formula  space group  system  theory  remark  result  measured
ordered Fe₂Ga₀.₅Al₂.₅  #123  (110) face, 4.1 Å film  r2SCAN  -  near-Fermi-level density of states (DOS, window half-width ≈ 0.2 eV) 0.341 states/eV per atom; spin polarisation of the electronic states near the Fermi level -20.26 %; max. atomic spin moment ms 2.576 μB  -
HfCoPdIn  #216  substitutional nickel impurity at the palladium site (Ni_{Pd}), 1 in 8  PET-OMat-S (machine-learned potential)  -  energy of substitution 0.42 eV  -
CuAl2-type iron distannide  -  substitutional titanium impurity at the iron site (Ti_{Fe}), 1 in 8  r2SCAN  not the ground state  near-Fermi-level density of states (DOS, window half-width ≈ 0.4 eV) 0.537 states/eV per atom; spin polarisation of the electronic states near the Fermi level -20.37 %; net magnetic moment of the simulation cell (spin only) 14.5 μB; max. atomic spin moment ms 2.621 μB  -
Rb2ThPbS4  P2/m  Sn substituting for Pb, 1 in 4  HSE06  -  calculated largest spacing between adjacent energy levels near the Fermi level 2.303 eV; calculated energy gap between occupied and unoccupied states 2.303 eV  -
Ag₈As  #139  (100) face, 4.3 Å film  r2SCAN  -  calculated bandgap energy 0.00 eV  -
Ca₃Ir₄Sn₄  #121  substitutional cadmium impurity at the tin site (Cd_{Sn}), 1 in 12  rev-vdW-DF2  -  near-Fermi-level density of states (DOS, window half-width ≈ 0.4 eV) 0.477 states/eV per atom  -
lacroixite (NaAlPO₄F)  -  -  HSE06  -  calculated largest spacing between adjacent energy levels near the Fermi level 7.681 eV; calculated energy gap between occupied and unoccupied states 7.681 eV  -
Sr₄Mg₃Al  #123  neutral vacancy on the strontium sublattice (V_{Sr}) (8-fold site), 32-atom cell, from the pure elements  BEEF-vdW  doubtful: it includes the strain energy of another functional's geometry  defect formation enthalpy ΔHf 1.34 eV  -
Cd₃Se₂Te  #43  (010) face, 13.2 Å film  r²SCAN+D3(BJ)-ATM+SOC  doubtful: it includes the strain energy of another functional's geometry  surface energy σ 0.39 J/m^2  -
Ca₈Bi₅S  #82  neutral vacancy on the calcium sublattice (V_{Ca}) (9-fold site), 28-atom cell, from the pure elements  PET-MAD-S 1.6 (machine-learned potential)  -  defect formation enthalpy ΔHf 3.15 eV  -
Sr₂ZnGa₄Ge₃  #115  neutral interstitial zinc (Znᵢ), 40-atom cell, from the pure elements  rev-vdW-DF2  doubtful: it includes the strain energy of another functional's geometry  defect formation enthalpy ΔHf 1.91 eV  -
titanium ditelluride (TiTe₂)  #186  2D form, 3 layers  r²SCAN+D3(BJ)-ATM+SOC  -  electron work function 4.95 eV  TiTe2 (1T-CdI2 type, P-3m1): work function = 5.5 eV ((001) face, very-low-energy electron diffraction)
TiVSn2S8  P2/m  sheet, 1 layer  r²SCAN+D3(BJ)  -  magnetization M 0.08 μ_B/atom  -
NbMoS₂Se₂  #12  -  HISS  -  calculated bandgap energy 0.00 eV  -
Mg₂ZnTe₃  #9  (010) face, 20.1 Å film  TPSS  -  electron affinity 3.38 eV  -
Cu₂AlBS₄  #82  (100) face, 5.1 Å film  MS1  doubtful: the cells may differ in a second way, such as a distortion that only some of them made, so their differences needn't come from the stated change  electron affinity 3.42 eV  -
Nb₈Fe  #69  (010) face, 9.7 Å film  HSE06  -  calculated bandgap energy 0.00 eV  -
chalcopyrite copper gallium disulfide  -  substitutional gold impurity at the gallium site (Au_{Ga}), 1 in 8  PBEsol  -  calculated largest spacing between adjacent energy levels near the Fermi level 0.611 eV; calculated energy gap between occupied and unoccupied states 0.000 eV  undoped CuGaS2 (I-42d): band gap = 2.4 eV
M'-lutetium tantalate  #13  substitutional hafnium impurity at the lutetium site (Hf_{Lu}), 1 in 4  r2SCAN  -  unit-cell parameter a 5.044 Å; unit cell dimension b 5.336 Å; c-axis length 5.221 Å; doped-site bond distance d_avg, averaged over the 8 nearest neighbours 2.214 Å; ΔV_atom/V_atom -2.015 %  -
ordered In₀.₅Al₀.₅S₀.₂₅Se₀.₇₅  #6  -  mTASK  -  calculated bandgap energy 2.45 eV  -
SrCaSi  F-43m  (110) surface, 7.8 Å film  r2SCAN  -  electron affinity 2.92 eV  -
Y₄AgIn  #123  (110) face, 10.0 Å film  HISS  doubtful: it includes the strain energy of another functional's geometry  surface energy σ 0.93 J/m^2  -
VRu2Si  P4/mmm  Ti substituting for V, 1 in 8  HSE06  doubtful  near-Fermi-level density of states (DOS, window half-width ≈ 0.4 eV) 0.118 states/eV per atom; spin polarisation of the electronic states near the Fermi level 77.93 %; net magnetic moment of the simulation cell (spin only) 7.028 μB  -
PdZn₅  #38  (110) face, 7.0 Å film  r2SCAN  -  electron work function 4.54 eV  -